Compound & Space group & Case & measured & Functional & Remark & Result \\
\hline
Cd4HgSSe4 & R3m & -0.8% biaxial strain in the (0001) plane & - & DFT-HSE06 & - & out-of-plane strain normal to (0001) 0.675 % \\
orthorhombic HfTi$_{2}$N$_{2}$ & Immm, #71 & P = 7.5 GPa & - & HISS & - & lowest ω$_{opt}$(Γ) (< 0 if imaginary) 162.0 cm⁻¹ \\
orthorhombic Sc$_{2}$SSe$_{2}$ & Immm, #71 & +3% biaxial strain parallel to (001) & - & mBJ & - & calculated electronic band gap 1.41 eV \\
monoclinic Y$_{4}$ScAlN$_{6}$ & C2/m, #12 & - & - & DFT (LDA) & doubtful: the gap is so narrow that the bands may be inverted & orientationally averaged effective hole mass (harmonic average) 0.407 mₑ \\
Heusler ScCo$_{2}$Sn & - & +3% biaxial strain parallel to (001) & unstrained ScCo2Sn (Fm-3m): saturation moment per atom 0.255 μB (at 4.2 or 5 K) & LDA (VWN) & - & net spin moment 0.26 μ_B/atom \\
VFeIrPt & Pmmm & - & - & PBEsol+DMFT & - & maximum long-time d-shell magnetic moment in the paramagnetic phase 0.893 μB; largest instantaneous d-shell magnetic moment 2.035 μB; quasiparticle mass enhancement 1.747 \\
trigonal SiRu$_{2}$O$_{6}$ & P$\bar{3}$1m, #162 & - & - & DFT (LDA) & - & density of electronic states g(E) within roughly 0.2 eV on either side of the Fermi level 0.747 states/eV per atom; largest atomic spin magnetic moment 0.000 μB \\
tetragonal ordered BeSe$_{0.5}$Te$_{0.5}$ & I$\bar{4}$2d, #122 & - & - & DFT-r2SCAN & - & elastic constant C$_{13}$ 45.41 GPa; elastic constant C$_{33}$ 116.1 GPa; elastic constant C$_{44}$ 60.43 GPa; ν$_{VRH}$ 0.214; longitudinal acoustic velocity (polycrystalline average) 5.337 km/s; v$_{t}$ (polycrystal) 3.220 km/s \\
KMgPCl6 & P312 & - & - & DFT-r2SCAN & - & length of lattice vector a 6.386 Å; c-axis lattice parameter 6.954 Å; theoretical density 2.076 g/cm3; average distance from each atom to its closest neighbor 2.517 Å; min. P–1NN distance 2.431 Å; maximum distance from P to its first-shell neighbors 2.431 Å \\
trigonal Ag$_{3}$In$_{2}$ & P$\bar{3}$m1, #164 & - & - & WC & - & density of electronic states g(E) within roughly 0.2 eV on either side of the Fermi level 0.267 states/eV per atom \\
orthorhombic phosphorus pentaselenide & Fdd2, #43 & - & - & DFT-PBEsol & - & average ε$_{∞}$ 7.616; directionally averaged long-wavelength refractive index 2.760 \\
trigonal ZnHfN$_{2}$ & P3m1, #156 & - & - & PBEsol on HSE06 bands with spin–orbit coupling & - & spherically averaged electron mobility μ$_{n}$ (300 K) 27.51 cm² V⁻¹ s⁻¹; μ$_{e}$,ab (300 K) 33.76 cm² V⁻¹ s⁻¹; electron mobility (∥ c, 300 K) 15.00 cm² V⁻¹ s⁻¹; μ$_{e}$ along the stress axis at 300 K 15.00 cm² V⁻¹ s⁻¹; mean transverse electron mobility (⊥ to the loading axis, 300 K) 33.76 cm² V⁻¹ s⁻¹; μ$_{h}$ (300 K, directional average) 126.1 cm² V⁻¹ s⁻¹ \\
trigonal SrV$_{2}$PdS$_{8}$ & P$\bar{3}$, #147 & - & - & DFT-r2SCAN & - & cell volume per atom 21.8 Å3/atom \\
orthorhombic MgCd$_{2}$Zn$_{3}$S$_{6}$ & Pmm2, #25 & - & - & PET-OMAD-S+D3(BJ) (machine-learned potential) & - & G$_{VRH}$ 22.44 GPa; modulus of elasticity (Hill average) 60.95 GPa; ν$_{VRH}$ 0.358; longitudinal acoustic velocity (polycrystalline average) 4.900 km/s; v$_{t}$ (polycrystal) 2.304 km/s; Debye temperature from elastic constants 280.4 K \\
trigonal In$_{2}$AlAsSb$_{2}$ & P3m1, #156 & -1% biaxial strain parallel to (0001) & - & DFT-r2SCAN & - & cell volume per atom 30.5 Å3/atom \\
orthorhombic indium niobate & Pnc2, #30 & -2.4% biaxial strain parallel to (001) & unstrained InNbO4 (P2/c): volume 11.96 Å³/atom (diffraction) & PET-OMat-S (machine-learned potential) & - & cell volume per atom 12.5 Å3/atom \\
Nb2Ru5Ir & Amm2 & on the lattice of V2Ru5Ir & - & DFT-PBEsol & - & density of electronic states g(E) within roughly 0.2 eV on either side of the Fermi level 1.168 states/eV per atom \\
Sc2YAl2N5 & R3m & +1.5% biaxial strain in the (0001) plane & - & HISS & without LO-TO splitting & highest optical phonon frequency at Γ 749 cm⁻¹ \\
Cs2Bi2O5 & P1 & - & - & MACE-MPA-0+D3(BJ) (machine-learned potential) & - & E$_{f}$ -1.43 eV/atom \\
tetragonal lithium zinc thiophosphate & I$\bar{4}$, #82 & - & - & DFT-PBEsol & - & E$_{f}$ -0.69 eV/atom \\
In3B2P2As3 & R3m & - & - & r2SCAN+D3(BJ)-ATM+SOC & - & E$_{f}$ 0.10 eV/atom \\
tetragonal Li$_{3}$InAl$_{2}$Te$_{6}$ & I$\bar{4}$, #82 & - & - & DFT-r2SCAN & - & average electron effective mass 0.65 mₑ \\
HfNbRuZn & I4/mmm & - & - & PET-MAD-S 1.6 (machine-learned potential) & doubtful: it relaxed to a cell whose proportions differ from the given one's by over 8% & E$_{f}$ -0.28 eV/atom \\
NaAg3TiS4 & P-43m & - & - & M08-SO & - & calculated lowest direct bandgap 5.338 eV \\